DFT results

When Ca3EuBi2Sb4 (space group Cm) is calculated with r2SCAN meta-GGA (remark: doubtful: it includes the strain energy of another functional's geometry), the formation energy is -0.84 eV/atom. When Ba3In2As4 (space group C2/m) is calculated with r2SCAN meta-GGA, the formation energy is -1.05 eV/atom. When Nb4VRu (space group P4/mmm) is calculated with r2SCAN meta-GGA, the formation energy is -0.14 eV/atom. We ran r2SCAN meta-GGA on KNaCuS2 (space group Cmc21) and found that its formation energy is -0.87 eV/atom. We ran r2SCAN meta-GGA on Pd3Rh4PtAg4 (space group Cm) and found that its formation energy is 0.12 eV/atom. When CaZrIr2 (space group P4/mmm) is calculated with r2SCAN+SOC, the formation energy is -0.70 eV/atom. When Sr3AsBi (space group Pmmn) is calculated with GGA-PBEsol, the formation energy is -1.03 eV/atom. When Ba3SrCa2Tc2O12 (space group P-4) is calculated with SevenNet-0 (machine-learned potential), the formation energy is -2.46 eV/atom. When ErPt (space group Pnma) is calculated with GGA-PBEsol, the formation energy is -1.15 eV/atom. Measurements on it find a formation enthalpy of -237 kJ/mol (powder, direct synthesis calorimetry). When TiIr4Al5 (space group P4/mmm) is calculated with mBEEF (remark: doubtful: it includes the strain energy of another functional's geometry), the formation energy is -0.97 eV/atom. When a free-standing 2D crystal of ZrOTe (space group P4/nmm) (1-layer-thick film) is calculated with r2SCAN+D3(BJ), the formation energy is -2.34 eV/atom. We ran r2SCAN+rVV10 on HfTi3Ta4Cr4 (space group P2/m) (remark: doubtful: it includes the strain energy of another functional's geometry) and found that its formation energy is 0.15 eV/atom. When PtCu6 (space group R-3m) is calculated with MS-PBEl (remark: doubtful: it includes the strain energy of another functional's geometry), the formation energy is -0.04 eV/atom. We ran OFR2 on VW2Cr3 (space group P4/mmm) (remark: doubtful: it includes the strain energy of another functional's geometry) and found that its formation energy is -0.01 eV/atom. We ran HSE06 hybrid DFT on NaIn2BiI6 (space group R3) and found that its formation energy is -0.75 eV/atom. When YScN2 (space group Pmmm) is calculated with GGA-PBEsol, the formation energy is -1.93 eV/atom. We ran rVV10 on NbOBr2 (space group C2) and found that its formation energy is -1.85 eV/atom. When Mg2CoRhSi (space group Pmc21) is calculated with OFR2 (remark: doubtful: it includes the strain energy of another functional's geometry), the formation energy is -0.41 eV/atom. When Mg3HfZr2N6 (space group C2/m) is calculated with GGA-PBEsol, the formation energy is -1.57 eV/atom. When Sr2Rh (space group Fm-3m) is calculated with HSE06 hybrid DFT (remark: doubtful: it includes the strain energy of another functional's geometry), the formation energy is -0.14 eV/atom. When In5P4Sb (space group Cm) is calculated with r2SCAN+D3(BJ)-ATM, the formation energy is -0.31 eV/atom. When Ba4SbTe2Cl (space group I4/mmm) is calculated with GGA-PBEsol, the formation energy is -1.72 eV/atom. When HfTiPd4 (space group Cmmm) is calculated with BEEF-vdW, the formation energy is -0.67 eV/atom. When a free-standing 2D crystal of PbZnTe2 (space group P3m1) (1-layer-thick film) is calculated with rVV10, the formation energy is -0.14 eV/atom.